DFT results

orthorhombic ReVB2 (space group Amm2) by GGA-PBEsol => theoretical electronic band gap 0.00 eV
monoclinic Cs2Cd2SPo2 (space group C2/m) by M06-HF => theoretical electronic band gap 6.64 eV
Cd3ZnS3Te (space group Pm), -0.5% biaxial strain in the (010) plane by LDA => theoretical electronic band gap 0.69 eV
In5P3Sb2 (space group Imm2) by HSE => theoretical electronic band gap 0.24 eV
HBr phase III, under 1 GPa by GW (G0W0@PBE) => theoretical electronic band gap 7.14 eV
orthorhombic CsAuHgTe2 (space group Cmme) by DD-r²SCANH => theoretical electronic band gap 1.74 eV
rhombohedral CdIn4Sb4S (space group R3m) by HSE => theoretical electronic band gap 0.27 eV
AgAlO2 (space group Pna21), +3% uniaxial strain along [001] by GGA-PBEsol => theoretical electronic band gap 0.80 eV; vs measured: unstrained AgAlO2 (Pna21): band gap 2.8 eV (powder)
rhombohedral NaAg2ScCl6 (space group R3) by evGW0@r²SCAN => theoretical electronic band gap 5.50 eV
NiPd3In2 (space group P-3m1), on the lattice of NiCu3In2 by HISS => theoretical electronic band gap 0.00 eV
monoclinic YTl2BiSe3S (space group Pm) by HSE => theoretical electronic band gap 1.13 eV
Cd6SSeTe4 (space group P3m1) by MN15 => theoretical electronic band gap 2.01 eV
gamma-Ge3N4 (space group Fd-3m), uniaxially strained by +2% along [001] by evGW0@PBEsol => theoretical electronic band gap 3.12 eV
Zn2ZrO4 (space group Pbam) by vdW-DF-cx+U => theoretical electronic band gap 2.98 eV
triclinic InFeF6 (space group P-1), uniaxially strained by -1.5% along [11-20] by LDA => theoretical electronic band gap 1.31 eV
zinc-blende CdSe (space group F-43m), (110) biaxial strain, ε = +1% by HSE => theoretical electronic band gap 1.42 eV; vs measured: unstrained CdSe (sphalerite, F-43m): band gap 1.7 eV (300 K, direct)
orthorhombic HfAg (space group Pmma) by HSE03+SOC => theoretical electronic band gap 0.00 eV
rhombohedral VSn2S6 (space group R-3) by HSE06+D3(BJ) => theoretical electronic band gap 0.00 eV
monoclinic SrSe2 (space group C2/c), lattice parameters set to SrS2 values by PBEsol+D3 => theoretical electronic band gap 0.16 eV
monoclinic YLuTa2O8 (space group C2) by SCAN => theoretical electronic band gap 4.57 eV
orthorhombic InAl2BP4 (space group Amm2) by HISS+SOC => theoretical electronic band gap 1.56 eV
hexagonal ordered W0.25Mo0.75Se2 (space group P-6m2), uniaxially strained by +0.75% along [11-20] by HSE06+D3(BJ) => theoretical electronic band gap 1.11 eV
monoclinic GeSi2 (space group C2/m) by HSE => theoretical electronic band gap 1.11 eV
rhombohedral WS2, (0001) biaxial strain, ε = +2.4% by HLE16 => theoretical electronic band gap 0.86 eV; vs measured: unstrained WS2 (3R, R3m): optical gap 2.07 eV